rhombohedral Bi2Te3 in R-3m, No. 166
functional: RPBE
remark: it relaxed far from the starting structure
highest phonon at Γ with LO-TO splitting: 138 cm⁻¹

HgF2 in Fm-3m
functional: vdW-DF3-opt2
volume: 14.5 Å³ per atom
experiment: volume 14.17 Å³/atom (diffraction)

rock-salt LiH
functional: revPBE+D3
remark: of the electrons alone, at long wavelengths
refractive index: 2.13
birefringence: 0.000
experiment: refractive index 1.9 (prism indices at 436-589 nm extrapolated to infinite wavelength)

layered LiVO2 in R-3m
functional: MS2
spin moment of V: 1.41 μB

hexagonal TaSi2
functional: DFT-PBE
energy of formation: -0.48 eV per atom
experiment: formation enthalpy -117 kJ/mol (298 K)

La10OSe14 in I41/acd
functional: DFT (LDA)
lattice constant a: 15.635 Å
lattice constant c: 20.646 Å
experiment: a = 15.888, c = 21.014 Å (153 K, diffraction)

delafossite CuGaO2 in R-3m, No. 166
functional: DFT-r2SCAN
energy of formation: -1.51 eV per atom

Re3B in Cmcm
functional: r2SCAN+D3
volume: 12.2 Å³ per atom
experiment: volume 12.21 Å³/atom (diffraction)

L21 Co2FeGe
functional: DFT (LDA)
lattice constant a: 5.579 Å
experiment: a = 5.751 Å (polycrystal, XRD)

spinel Sn3N4 in Fd-3m
functional: r2SCAN0
isotropic shear modulus: 120 GPa
isotropic Young's modulus: 302 GPa
isotropic Poisson's ratio: 0.264
elastic constant C11: 320 GPa
elastic constant C12: 160 GPa
elastic constant C13: 160 GPa
experiment: shear modulus 64 GPa (γ, spinel, nanoindentation)

Ba3Cr2O8 in R-3m, No. 166
functional: r2SCAN+D4
volume: 15.5 Å³ per atom
experiment: volume 15.68 Å³/atom (296 K, diffraction)

Tl4Nb2S11 in P-1, No. 2
functional: DFT-HSE06
calculated least direct gap: 2.11 eV

Sb2O3 in Fd-3m, No. 227
functional: RPBE
remark: it relaxed far from the starting structure
energy of formation: -1.19 eV per atom
experiment: formation enthalpy -344.3 kcal/mol for Sb4O6 (senarmontite, 298 K)

antifluorite Rb2S
functional: rev-vdW-DF2
volume: 38.4 Å³ per atom
experiment: volume 37.31 Å³/atom (diffraction)

Heusler Ru2MnGa in Fm-3m, No. 225
functional: PBE+D3
remark: in its own antiferromagnetic order
net moment: 0.00 μB per atom

L21 Rh2CuSn
functional: rVV10
volume: 15.4 Å³ per atom
experiment: volume 14.51 Å³/atom (diffraction)

inverse spinel MgFe2O4 in Imma, No. 74
functional: r2SCAN0
energy of formation: -2.35 eV per atom
experiment: MgFe2O4 (α, cubic, Fd-3m): formation enthalpy -1428 kJ/mol

hcp Y in P63/mmc
functional: revPBE+D3
bulk modulus: 42 GPa
experiment: bulk modulus 41.2 GPa (298 K)

FeGa3 in P42/mnm, No. 136
functional: r2SCAN-L
energy of formation: -0.16 eV per atom
experiment: formation enthalpy -99.2 kJ/mol (powder, 298 K, direct synthesis calorimetry)

rock-salt LaTe in Fm-3m, No. 225
functional: vdW-DF-cx
energy of formation: -1.61 eV per atom
experiment: formation enthalpy -279.2 kJ/mol (298 K, Knudsen effusion mass spectrometry)

GdAg2 in I4/mmm
functional: vdW-DF2
volume: 24.8 Å³ per atom
experiment: volume 21.84 Å³/atom (diffraction)

AlB2-type ZrB2
functional: RPBE
energy of formation: -1.00 eV per atom
experiment: formation enthalpy -326.6 kJ/mol (hexagonal, 298 K)

cubic diamond (C), structure relaxed at the r²SCAN level
functional: B3LYP
calculated band gap: 5.99 eV
experiment: band gap 5.5 eV (diamond, 300 K)

δ-TiH2 in Fm-3m, No. 225
functional: optB88-vdW
net moment: 0.00 μB per atom

SmBiW2O9 in Pnma
functional: DFT-PBEsol
volume: 14.0 Å³ per atom
experiment: volume 14.09 Å³/atom (293 K, diffraction)

TiS3 in P21/m, No. 11
functional: r2SCAN+D4
energy of formation: -1.16 eV per atom

LBO (LiB3O5) in Pna21, No. 33
functional: revPBE+D3
volume: 9.0 Å³ per atom
experiment: volume 8.98 Å³/atom (173 K, diffraction)

HfAu in P4/nmm, No. 129, structure relaxed at the r²SCAN level
functional: RPA
cohesive energy: 5.35 eV per atom

Ti3SiC2 in P63/mmc, No. 194
functional: r2SCAN+rVV10
lattice constant a: 3.062 Å
lattice constant c: 17.652 Å
experiment: a = 3.07, c = 17.67 Å

BaCrO4 in Pnma, No. 62, structure relaxed at the r²SCAN level
functional: r2SCANh
calculated least direct gap: 4.11 eV
experiment: band gap 2.63 eV

Ni3Ti-type HfPd3
functional: vdW-DF3-opt2
lattice constant a: 5.617 Å
lattice constant c: 9.217 Å
experiment: a = 5.606, c = 9.211 Å (TiNi3 type)

anglesite (PbSO4)
functional: revPBE
volume: 15.4 Å³ per atom